| compound | space group | case | experiment | functional | remark | result |
|---|---|---|---|---|---|---|
| InGaO₃ | R3c | - | InGaO3 (β-Ga2O3 type, C2/m): band gap = 3.3 eV (approximate) | PBEsol+D3 | - | theoretical largest eigenvalue gap in the neighborhood of the Fermi level 1.684 eV; theoretical E_LUMO − E_HOMO 1.684 eV |
| ordered Hf₀.₂₅Zr₀.₇₅O₂ | I4̄2m | Vac_O× (next to 1 Hf and 1 Zr), 24 atoms/cell | - | HSE06@PBE | - | theoretical largest eigenvalue gap in the neighborhood of the Fermi level 3.390 eV; theoretical E_LUMO − E_HOMO 1.818 eV |
| ZnS | Cm | - | ZnS (phase not stated): band gap = 3.7 eV (bulk) | r²SCAN | - | theoretical largest eigenvalue gap in the neighborhood of the Fermi level 2.732 eV; theoretical E_LUMO − E_HOMO 2.732 eV |
| low cristobalite (silica) | - | Vac_Si×, 24 atoms/cell | undoped SiO2 (quartz, P3121): band gap = 9.0 eV (approximate) | HSE | - | theoretical largest eigenvalue gap in the neighborhood of the Fermi level 3.720 eV; theoretical E_LUMO − E_HOMO 2.141 eV; total spin moment per cell 4 Bohr magnetons; largest atomic spin magnetic moment 0.837 Bohr magnetons |
| Cd₃Zn₂S₃Se₂ | Cm | Vac_Cd× (site 1 of 3), 30 atoms/cell | - | r²SCAN | doubtful: the moment doesn't fit the electron count, so bands are partly filled on this k-mesh | theoretical largest eigenvalue gap in the neighborhood of the Fermi level 1.353 eV; theoretical E_LUMO − E_HOMO 0.000 eV |
| Y2ScInN4 | Cm | - | - | mBJ | - | theoretical largest eigenvalue gap in the neighborhood of the Fermi level 1.898 eV; theoretical E_LUMO − E_HOMO 1.898 eV |
| Ba₂ZnSb₂ | C2/c | - | - | GGA-PBEsol | - | theoretical largest eigenvalue gap in the neighborhood of the Fermi level 0.263 eV; theoretical E_LUMO − E_HOMO 0.263 eV |
| Na2PdC2 | P-3m1 | - | smallest direct gap = 2.09 eV (powder, diffuse reflectance) | HSE06@PBE | - | theoretical largest eigenvalue gap in the neighborhood of the Fermi level 1.572 eV; theoretical E_LUMO − E_HOMO 1.572 eV |
| Cs₂Tl₂Cl₃F₃ | R3m | Si_Tl (site 1 of 2), 1/6 substitution | - | GGA-PBE | - | theoretical largest eigenvalue gap in the neighborhood of the Fermi level 1.377 eV; theoretical E_LUMO − E_HOMO 0.332 eV |
| Mo₄S₃Se₃Te₂ | Pm | - | - | B3LYP | - | theoretical largest eigenvalue gap in the neighborhood of the Fermi level 1.454 eV; theoretical E_LUMO − E_HOMO 1.454 eV |
| Li₂In₂SeS₃ | C2 | - | - | HSE06@PBE | - | theoretical largest eigenvalue gap in the neighborhood of the Fermi level 2.973 eV; theoretical E_LUMO − E_HOMO 2.973 eV |
| HfSnZr₂O₆S₂ | Fmm2 | - | - | GGA-PBE | - | theoretical largest eigenvalue gap in the neighborhood of the Fermi level 1.975 eV; theoretical E_LUMO − E_HOMO 1.975 eV |
| ordered Cd₀.₅Zn₀.₅O | P3m1 | Mg_Zn, doped with 25% magnesium | - | r2SCANh | - | theoretical largest eigenvalue gap in the neighborhood of the Fermi level 1.414 eV; theoretical E_LUMO − E_HOMO 1.414 eV |
| ZrSn₃O₈ | Immm | Vac_O× (site 3 of 3), 24 atoms/cell | - | r²SCAN | - | theoretical largest eigenvalue gap in the neighborhood of the Fermi level 1.544 eV; theoretical E_LUMO − E_HOMO 1.544 eV |
| calcite-type iron borate | R3̄c | Ni_Fe, 1/8 substitution | - | GGA-PBE | doubtful | theoretical largest eigenvalue gap in the neighborhood of the Fermi level 0.759 eV; theoretical E_LUMO − E_HOMO 0.000 eV |
| In₂GaP₃ | P3m1 | Mg_In (site 2 of 2), 1/8 substitution | - | PBE+D3 | - | theoretical largest eigenvalue gap in the neighborhood of the Fermi level 0.526 eV; theoretical E_LUMO − E_HOMO 0.000 eV |
| BaCuB₂O₅ | C2 | - | - | GGA-PBE | - | theoretical largest eigenvalue gap in the neighborhood of the Fermi level 2.298 eV |
| ordered Hf₀.₇₅Zr₀.₂₅O₂ | Pmm2 | - | - | GGA-PBE | - | theoretical largest eigenvalue gap in the neighborhood of the Fermi level 4.467 eV; theoretical E_LUMO − E_HOMO 4.467 eV |
| indium monotelluride | - | two-dimensional crystal | - | GGA-PBE | - | theoretical largest eigenvalue gap in the neighborhood of the Fermi level 1.715 eV; theoretical E_LUMO − E_HOMO 1.715 eV |
| Ge₂SiN₄ | R3m | - | - | HSEsol | - | theoretical largest eigenvalue gap in the neighborhood of the Fermi level 3.173 eV; theoretical E_LUMO − E_HOMO 3.173 eV |
| BST50 | Pm | As_O (site 4 of 4), 1/18 substitution | Ba0.5Sr0.5TiO3 (alloy, Pm-3m): optical gap = 3.2 eV (film, spin-coated at 8000 rpm on Si, annealed at 850 C, Tauc plot from reflectance) | GGA-PBEsol | doubtful | theoretical largest eigenvalue gap in the neighborhood of the Fermi level 0.290 eV |
| Hf₂SnGeO₈ | Immm | Sc_Hf, 1/6 substitution | - | GGA-PBE | - | theoretical largest eigenvalue gap in the neighborhood of the Fermi level 2.233 eV; theoretical E_LUMO − E_HOMO 0.000 eV |
| 2H-MoS2 | P63/mmc | Al substituting for Mo, 1 in 8 | - | r²SCAN | doubtful | theoretical largest eigenvalue gap in the neighborhood of the Fermi level 0.565 eV |
| Rb₂Pt₃S₄ | Fmmm | Ba_Rb, 1/8 substitution | - | GGA-PBEsol | - | theoretical largest eigenvalue gap in the neighborhood of the Fermi level 1.197 eV; theoretical E_LUMO − E_HOMO 0.000 eV |
| sodium yttrium sulfide | R3̄m | - | NaYS2 (R-3m): band gap = 4.01 eV (doped, band edge in photoluminescence excitation) | GGA-PBE | - | theoretical largest eigenvalue gap in the neighborhood of the Fermi level 2.322 eV; theoretical E_LUMO − E_HOMO 2.322 eV |
| Ba3Zr2O7 | I4/mmm | - | - | r2SCAN+rVV10 | - | theoretical largest eigenvalue gap in the neighborhood of the Fermi level 3.710 eV; theoretical E_LUMO − E_HOMO 3.710 eV |
| La₄Ti₅Te₃O₂₄ | P1 | Vac_O× (site 22 of 24), 36 atoms/cell | - | B3LYP | - | theoretical largest eigenvalue gap in the neighborhood of the Fermi level 3.719 eV; theoretical E_LUMO − E_HOMO 3.719 eV |
| ordered Al₀.₃₇₅Ga₀.₆₂₅As | P1 | As_Al× (site 1 of 3), 32 atoms/cell | - | PBE+D3 | - | theoretical largest eigenvalue gap in the neighborhood of the Fermi level 0.200 eV; theoretical E_LUMO − E_HOMO 0.200 eV |
| SnSi₂C₃ | Cm | Ga_Si (site 1 of 4), 1/8 substitution | - | r2SCAN+D3(BJ) | - | theoretical largest eigenvalue gap in the neighborhood of the Fermi level 1.299 eV; theoretical E_LUMO − E_HOMO 0.000 eV |
| Al2PAs | Cm | Sn substituting for As (site 3 of 3), 16.7% Sn | - | r²SCAN | doubtful | theoretical largest eigenvalue gap in the neighborhood of the Fermi level 0.524 eV |
| GeSi₂N₄ | Pm | C_N (site 5 of 8), 1/16 substitution | - | GGA-PBEsol | - | theoretical largest eigenvalue gap in the neighborhood of the Fermi level 2.768 eV; theoretical E_LUMO − E_HOMO 0.364 eV |
| cubic SrF2 | Fm-3m | - | - | HSE06@PBE | - | theoretical largest eigenvalue gap in the neighborhood of the Fermi level 9.136 eV; theoretical E_LUMO − E_HOMO 9.136 eV |